Computed values

According to AM05, the bcc Fe(111) surface (film thickness 5.6 Å) has a work function of 3.57 eV. Experiment gives it a work function of 4.81 eV ((111) face).
At the PBE+D3(BJ) level, a 2D slab of 3R-TaS₂ (layer count 2) shows a work function of 5.97 eV. In experiments on TaS2 (P63/mmc), the work function is 5.6 eV.
According to PBEsol, the (11-20) surface of CoNiSi4 (R-3m) (5.7 Å film) has a work function of 4.94 eV.
At the BLYP level, the δ′-Ti₂N(001) surface (film thickness 4.4 Å) shows a work function of 2.99 eV.